DFT results

formula & space group & case & theory & remark & result & experiment \\
\hline
strontium manganese trioxide (SrMnO$_{3}$) & Pm$\bar{3}$m, no. 221 & - & HSE06 & not the ground state & maximum site-projected spin moment 2.761 μ_B & ordered moment = 2.6 μB (cubic perovskite, for Mn) \\
NaGdSSe & R3m, no. 160 & - & r²SCAN & - & maximum site-projected spin moment 6.768 μ_B & - \\
NaCrSe2 & R-3m & on the lattice of NaCrS2 & PBEsol & - & maximum site-projected spin moment 2.865 μ_B & - \\
Eu$_{3}$Fe$_{6}$Ga$_{2}$ & Im$\bar{3}$m, no. 229 & - & PBE+U & - & maximum site-projected spin moment 6.830 μ_B & - \\
MnCdTe$_{2}$ & R3m, no. 160 & - & LAK & not the ground state & maximum site-projected spin moment 4.404 μ_B & - \\
chromium orthoniobate (CrNbO$_{4}$) & Pmn2$_{1}$, no. 31 & - & r²SCAN & - & maximum site-projected spin moment 2.283 μ_B & - \\
Ni$_{4}$PbO$_{8}$ & R$\bar{3}$m, no. 166 & - & r²SCAN & - & maximum site-projected spin moment 1.390 μ_B & - \\
KNa$_{3}$Cr$_{2}$F$_{12}$ & P$\bar{4}$m2, no. 115 & - & r²SCAN & - & maximum site-projected spin moment 1.950 μ_B & - \\
Y$_{2}$MnNiO$_{6}$ & P$\bar{6}$m2, no. 187 & - & PBEsol & - & maximum site-projected spin moment 2.942 μ_B & Y2MnNiO6 (P21/c): ordered moment = 3.12 μB (for Mn, 10 K, neutron powder diffraction) \\
ZnTiFeO$_{4}$ & P4$_{1}$22, no. 91 & - & r²SCAN & - & maximum site-projected spin moment 3.610 μ_B & - \\
Cs2LiMnC6N6 & Fm-3m & -3% uniaxial strain along [110] & PBE & - & maximum site-projected spin moment 1.796 μ_B; strain energy -0.637 meV atom⁻¹; longitudinal stress in uniaxial tension (+) or compression (−) -0.280 GPa & - \\
ZrVN2 & P4/mmm & - & HSE06 & - & maximum site-projected spin moment 1.641 μ_B & - \\
EuPt$_{3}$As & P4/nmm, no. 129 & - & PBE+U & - & maximum site-projected spin moment 6.700 μ_B & - \\
KMnAs & P4/nmm, no. 129 & - & LDA & - & maximum site-projected spin moment 3.925 μ_B & ordered moment = 4.03 μB (for Mn, at 14 K, by neutron diffraction) \\
BaNi$_{2}$P$_{2}$O$_{8}$ & R$\bar{3}$, no. 148 & +1.5% equibiaxial strain in (10$\bar{1}$0), other strain components zero & PBEsol & - & maximum site-projected spin moment 1.563 μ_B; strain energy 2.399 meV atom⁻¹; ⟨σ$_{∥}$⟩ (tension positive) 2.601 GPa & unstrained BaNi2P2O8 (R-3): ordered moment = 2 μB (for Ni, 4.2 K, neutron diffraction) \\
Li4Fe3O6 & P1 & - & r²SCAN & - & maximum site-projected spin moment 4.010 μ_B & - \\
GaFeO$_{3}$ & R32, no. 155 & biaxially strained by +1.2% in the (11$\bar{2}$0) plane & PBE & not the ground state & maximum site-projected spin moment 4.033 μ_B; strain energy 2.619 meV atom⁻¹; ⟨σ$_{∥}$⟩ (tension positive) 3.434 GPa & unstrained GaFeO3 (Pc2_1n, Pna21): ordered moment = 3.9 μB (for Fe, Fe1 site) \\
Sr$_{2}$CoWS$_{6}$ & Fm$\bar{3}$m, no. 225 & pressurized to 8 GPa & LDA & - & maximum site-projected spin moment 0.427 μ_B & - \\
V4Co3AgO12 & C2/m & - & PBE+U & - & maximum site-projected spin moment 2.650 μ_B & - \\
EuY$_{4}$Ge$_{2}$Si$_{2}$ & Cmce, no. 64 & - & PBE+U & - & maximum site-projected spin moment 6.710 μ_B & - \\
La$_{4}$MnFeO$_{8}$ & Cmmm, no. 65 & - & r²SCAN & - & maximum site-projected spin moment 4.320 μ_B & - \\
RbKCo$_{2}$O$_{4}$ & P$\bar{1}$, no. 2 & - & r²SCAN & - & maximum site-projected spin moment 2.780 μ_B & - \\
Cr$_{2}$PtP & C2, no. 5 & - & PBE & - & maximum site-projected spin moment 1.920 μ_B & - \\
CoZnO$_{2}$ & R$\bar{3}$m, no. 166 & starting from the C2/m structure & SCAN & - & maximum site-projected spin moment 2.659 μ_B & - \\